spinel Cr2ZnO4
functional: DFT-PBE
spin contribution to the Cr magnetic moment: 2.34 μ_B

ZrSi2 [Cmcm]
functional: PBE+D3
average volume per atom: 16.2 Å3/atom
experiment: volume 16.71 Å³/atom (diffraction)

Cu3Ba2NaS5 [C2/m]
functional: SCAN
average volume per atom: 21.2 Å3/atom
experiment: volume 21.12 Å³/atom (150 K, diffraction)

rock salt UO
functional: BEEF-vdW
ΔHf: -2.35 eV per atom

β-GaN
functional: RPBE
ωTO(Γ): 503 cm^-1
experiment: zone-centre TO phonon 554 cm⁻¹ (zincblende, Raman)

α-Al2O3 [R-3c]
functional: DFT-r2SCAN
shear modulus of a randomly oriented polycrystal: 168 GPa
E (polycrystalline average): 414 GPa
ν_iso: 0.234
elastic stiffness constant C11: 506 GPa
elastic stiffness constant C12: 165 GPa
elastic stiffness constant C13: 121 GPa
experiment: shear modulus 162 GPa (corundum), Young's modulus 400 GPa (rhombohedral, ceramic, 293 K), Poisson's ratio 0.23 (α), C11 497 GPa (corundum, 298 K), C12 163.6 GPa (sapphire, single crystal, 298 K, resonance), C13 110.9 GPa (single crystal, 300 K)

B1 SrSe, r2SCAN+rVV10 optimized structure
functional: HSE06 with spin-orbit coupling
calculated minimum direct band gap: 3.56 eV
experiment: smallest direct gap 4.47 eV (NaCl type, single crystal, 2 K, direct gap at X point)

rhombohedral Bi2Te3 [R-3m]
functional: revPBE
remark: it relaxed far from the starting structure
electronic contribution to the dielectric constant: 13.4
experiment: electronic permittivity 85 (in the basal plane)